{"formula": "ordered SnS0.4Se0.6", "sg": "R-3m", "xc": "LDA", "mean atomic volume [Å^3/atom]": 24.6}
{"formula": "Ge2 Si2 Ta1 Ti3", "sg": "Pmmm", "xc": "r²SCAN", "mean atomic volume [Å^3/atom]": 15.5}
{"formula": "ordered GaP0.2As0.2Sb0.6", "sg": "R3m", "case": "+1% [11-20] uniaxial strain", "xc": "PBE0", "mean atomic volume [Å^3/atom]": 26.0}
{"formula": "Mo1 Nb1 S6 Ti1", "sg": "P3m1", "xc": "r²SCAN+rVV10", "mean atomic volume [Å^3/atom]": 18.9}
{"formula": "Y2NBi", "sg": "P4/nmm", "case": "-2% biaxial strain in the (110) plane", "xc": "r²SCAN", "mean atomic volume [Å^3/atom]": 22.6}
{"formula": "ordered Sc0.75Ga0.25N", "sg": "Cmmm", "xc": "r²SCAN", "mean atomic volume [Å^3/atom]": 11.0}
{"formula": "Ag1 Cl6 Cs2 Ga1", "sg": "Fm-3m", "xc": "PET-OMAD-S (machine-learned potential)", "mean atomic volume [Å^3/atom]": 26.1}
{"formula": "ordered Cs0.5Rb0.5LiS", "sg": "P4mm", "xc": "PBE0", "mean atomic volume [Å^3/atom]": 25.0}
{"formula": "ordered Cd0.2Hg0.4Zn0.4Se", "sg": "R3m", "case": "+2.4% isotropic strain within the (0001) plane", "xc": "MS-PBEl", "mean atomic volume [Å^3/atom]": 27.9}
{"formula": "Al4 N3 P1", "sg": "P-43m", "case": "at 12 GPa", "xc": "LDA", "mean atomic volume [Å^3/atom]": 11.6}
{"formula": "Mg2 O4 Ti1", "sg": "Imma", "xc": "SevenNet-l3i5 (machine-learned potential)", "mean atomic volume [Å^3/atom]": 11.1}
{"formula": "Br5 Li3 Tl2", "sg": "C2/m", "xc": "MACE-MPA-0 (machine-learned potential)", "mean atomic volume [Å^3/atom]": 29.3}
{"formula": "defect chalcopyrite CdIn2Te4", "xc": "GGA-PBEsol", "mean atomic volume [Å^3/atom]": 34.5, "experiment": "volume = 34.10 Å³/atom (diffraction)"}
{"formula": "MgZn5S3Se3", "sg": "P3m1", "case": "+2.4% biaxial strain in the (0001) plane", "xc": "r²SCAN", "mean atomic volume [Å^3/atom]": 22.4}
{"formula": "Cu4 Y1 Zn2", "sg": "I4/mmm", "case": "+1.5% isotropic strain within the (001) plane", "xc": "SevenNet-0 (machine-learned potential)", "mean atomic volume [Å^3/atom]": 15.3}
{"formula": "L12 PtPd3", "xc": "r²SCAN+SOC", "mean atomic volume [Å^3/atom]": 15.0}
{"formula": "ordered CuIn0.5Al0.5SSe", "sg": "C2", "xc": "PET-OMat-S (machine-learned potential)", "mean atomic volume [Å^3/atom]": 21.8}
{"formula": "Ag1 Ba1 Cd2 Zn1", "sg": "I4mm", "xc": "LDA", "mean atomic volume [Å^3/atom]": 23.4}
{"formula": "ZnY2ScC", "sg": "P4/mmm", "xc": "GGA-PBEsol", "mean atomic volume [Å^3/atom]": 20.8}
{"formula": "Ag1 Al2 C2 Cl8 Cu1 O2", "sg": "P1", "case": "+1.5% [010] uniaxial strain", "xc": "rVV10", "mean atomic volume [Å^3/atom]": 23.7}
{"formula": "Ni3 W1", "sg": "Pm-3n", "xc": "HSE06", "mean atomic volume [Å^3/atom]": 11.7}
{"formula": "N2 Sr1", "sg": "C2/c", "xc": "HSE06", "mean atomic volume [Å^3/atom]": 15.4}
{"formula": "Mo3 S5 Te3 Ti1", "sg": "P3m1", "xc": "HSE06+D3(BJ)", "mean atomic volume [Å^3/atom]": 19.1}
{"formula": "Ta2O5", "sg": "C2/m", "case": "+1% biaxial strain in the (100) plane", "xc": "SevenNet-0 (machine-learned potential)", "remark": "doubtful: it relaxed to a cell whose proportions differ from the given one's by over 8%", "mean atomic volume [Å^3/atom]": 19.1, "experiment": "unstrained Ta2O5 (Pmmm): volume = 12.73 Å³/atom (diffraction)"}
{"formula": "Ba1 O3 Pb1", "sg": "R3m", "xc": "HISS", "mean atomic volume [Å^3/atom]": 15.2, "experiment": "Ba1 O3 Pb1 (C2/m): volume = 15.47 Å³/atom (diffraction)"}
{"formula": "As4 Au1 Ga2 In1", "sg": "Pmm2", "xc": "r²SCAN", "mean atomic volume [Å^3/atom]": 24.4}
{"formula": "Al2 As1 Bi2 In1", "sg": "P3m1", "xc": "optB86b-vdW", "mean atomic volume [Å^3/atom]": 31.2}
{"formula": "B2 AuMg", "sg": "Pm-3m", "case": "+0.75% isotropic strain within the (001) plane", "xc": "MACE-MPA-0 (machine-learned potential)", "mean atomic volume [Å^3/atom]": 18.1, "experiment": "unstrained AuMg (Pm-3m): volume = 17.31 Å³/atom (diffraction)"}
{"formula": "ordered InP0.2Sb0.8", "sg": "R3m", "xc": "r²SCAN+SOC", "mean atomic volume [Å^3/atom]": 33.2}
{"formula": "Zr4Se7S", "sg": "Cm", "xc": "r²SCAN+D3(BJ)", "mean atomic volume [Å^3/atom]": 25.6}
{"formula": "C1 Si1", "sg": "Cmmm", "xc": "HSE06+D3(BJ)", "mean atomic volume [Å^3/atom]": 14.1, "experiment": "C1 Si1 (27-layer polytype, R3m): volume = 10.34 Å³/atom (diffraction)"}
{"formula": "Hf3 N1", "sg": "P6322", "xc": "LDA", "mean atomic volume [Å^3/atom]": 16.5}